Computed values

Within HSE06 hybrid DFT, AlIn₄P₄Sb (Imm2) (pressure: 1 GPa) is found to have a strong-absorption onset (α = 10 μm⁻¹) of 2.596 eV, an optical reflectivity at a wavelength of 589 nm of 30.45 %, an optical constant n at 589 nm of 3.443, an optical constant n at 193 nm of 1.475 and an optical constant k at λ = 193 nm of 2.659.

CuGaSi2O6 (R3) (+1% biaxial strain in the (0001) plane) was studied in DFT-LDA (remark: doubtful), where its harmonic average of the effective mass of holes over crystal directions equals 3.828 m_0.

Within r2SCAN-L, Ni₃Rh₅ (I-4m2) is found to have a DOS near EF (about ±0.2 eV) of 1.265 states/eV per atom, a spin polarization ratio near the Fermi energy of -15.03 % and a largest local spin magnetic moment μ_spin of 0.790 μB.

AlAg₂ (Pmmn) was studied in r2SCAN meta-GGA, where its calculated band gap Eg equals 0.0 eV.

Within r2SCAN+D3(BJ)-ATM, CaSiS₃ (Pm-3m) is found to have a formation energy per atom of -1.0 eV/atom.

Within r2SCAN+D3(BJ), Zr₂WTaS₈ (P3m1) is found to have a DOS near EF (about ±0.4 eV) of 0.316 states/eV per atom.

Within DFT (PBEsol), AgInTe2 (Amm2) is found to have a formation energy per atom of -0.2 eV/atom. Measurements on AgInTe2 (I-42d) find a formation enthalpy of -123 kJ/mol.

Within HSE06+D3, VS₂H (R3m) (uniaxially strained by +2% along [1-100]) is found to have a V/N of 13 Å³/atom.

Within DFT (PBEsol), Ba₄SbI₅ (Immm) is found to have a V/N of 47 Å³/atom.

Ni₃Co₂ (I4/mmm) was studied in revTPSS, where its formation energy per atom equals 0.0 eV/atom.

Within DFT (PBEsol), Pd₃CoY₂ (R-3m) (remark: without LO-TO splitting) is found to have a maximum zone-center phonon frequency (no LO-TO splitting) of 267 cm-1.

Within SevenNet-l3i5+D3(BJ) (machine-learned potential), ScSbSe₃ (P2₁/m) (under biaxial strain of +1.6% in the (001) plane) is found to have a strain energy of 2.932 meV atom⁻¹ and an average of the two in-plane principal stresses (tension taken as positive) of 1.121 GPa.

Hg₂BeTe₃ (Cmc2₁) was studied in DFT (PBEsol), where its me* equals 0.05 m_0.

HgBrI (Cmc2₁) (pressure: 1 GPa) was studied in r2SCAN+D3(BJ), where its calculated Eg (direct) equals 2.225 eV. Experimentally, HgBrI (alloy, Cmc21) at ambient pressure has a band gap of 2.7 eV (approximate absorption edge from UV-vis diffuse reflectance).

Within HSE06 hybrid DFT, Zn₄Li₁₀O₉ (P4₂/nmc) is found to have a cell length a of 9.686 angstrom, a lattice constant c of 4.624 angstrom, a mass per unit volume of 3.636 g/cm3, a mean NN distance of 1.922 angstrom, a shortest Zn–X distance (X in the first shell) of 1.974 angstrom and a longest Zn–X distance (X = first-shell neighbor) of 2.001 angstrom.

KCNTe (Pbcm) was studied in r2SCAN+rVV10 (remark: doubtful: it includes the strain energy of another functional's geometry), where its formation energy per atom equals -0.3 eV/atom.

AlV₅ (C2/m) (in the Cr₅Al lattice) was studied in r2SCAN meta-GGA, where its mean NN distance equals 2.447 angstrom and its ⟨dNN⟩ (V site, 14-fold coordination) equals 2.644 angstrom.

In₅CdPd₂ (Amm2) (pressure: 3 GPa) was studied in WC, where its calculated band gap Eg equals 0.0 eV.

Within MS-B86bl, InMnTi₂ (P4/mmm) (pressure: 4 GPa) is found to have a DOS near EF (about ±0.2 eV) of 0.397 states/eV per atom and an average vF of 2.646 10⁵ m/s.

WY₂ (I4/mmm) (pressure: 4 GPa) was studied in HSE03, where its lowest zone-center optical phonon frequency (negative if imaginary) equals 108.8 cm-1.

Within HSE06+D3(BJ), C₉H₉ClO₃ (P2₁) (pressure: 1.5 GPa) is found to have a calculated Eg (direct) of 4.207 eV and a harmonic average of the effective mass of holes over crystal directions of 1.992 m_0.

Ti2InTe4 (P2/m) was studied in DFT (PBEsol) (remark: without LO-TO splitting), where its maximum zone-center phonon frequency (no LO-TO splitting) equals 282 cm-1.

TiVCrN₃ (P3m1) was studied in DFT-LDA (remark: not the ground state), where its DOS near EF (about ±0.2 eV) equals 0.700 states/eV per atom, its spin polarization ratio near the Fermi energy equals 13.46 % and its largest local spin magnetic moment μ_spin equals 1.692 μB.

C₂₆H₁₇F₂NO₄ (P-1) (pressure: 4 GPa) was studied in HSE06+D3(BJ) (remark: doubtful: the cell isn't fully relaxed), where its lowest zone-center optical phonon frequency (negative if imaginary) equals 37.48 cm-1.

Within MACE-MPA-0 (machine-learned potential), Cd₂SrAs₂ (P-3m1) is found to have a C44 of 22.94 GPa, a VRH Poisson's ratio of 0.276, a polycrystalline longitudinal sound velocity of 3.766 km/s, a polycrystalline transverse sound velocity of 2.094 km/s and a Debye temperature ΘD from the average sound velocity of 233.0 K.

SnMn₇ (I4/mmm) was studied in DFT (PBEsol) (remark: not the ground state; doubtful), where its C13 equals 136.0 GPa, its C33 equals 244.9 GPa, its C44 equals 132.0 GPa, its largest local spin magnetic moment μ_spin equals 2.297 μB, its VRH Poisson's ratio equals 0.270 and its polycrystalline longitudinal sound velocity equals 5.788 km/s.

Ni₆PtPd (P-6m2) (collinear AFM, moments changing sign from one (0001) plane to the next) was studied in WC (remark: doubtful: the run may have ended in a false, metastable or unconverged electronic or spin state), where its magnetization M equals 0.0 μB/atom.

In₂Ca₃O₆ (I4/mmm) was studied in AM05, where its me* equals 0.30 m_0.

In₃AgSb₂Se₂ (P-4m2) was studied in r2SCAN meta-GGA, where its formation energy per atom equals -0.4 eV/atom.

Within HSE06 hybrid DFT, Sn₃Ag₃Y₃SrBa₂ (Imm2) (under biaxial strain of -2% in the (100) plane) is found to have a V/N of 29 Å³/atom.

La4CSeS (Imma) was studied in PET-MAD-S 1.6 (machine-learned potential), where its lowest zone-center optical phonon frequency (negative if imaginary) equals 64.31 cm-1.

Within rVV10, urea phase IV (CH₄N₂O) (pressure: 2 GPa) is found to have a lowest zone-center optical phonon frequency (negative if imaginary) of 87.41 cm-1.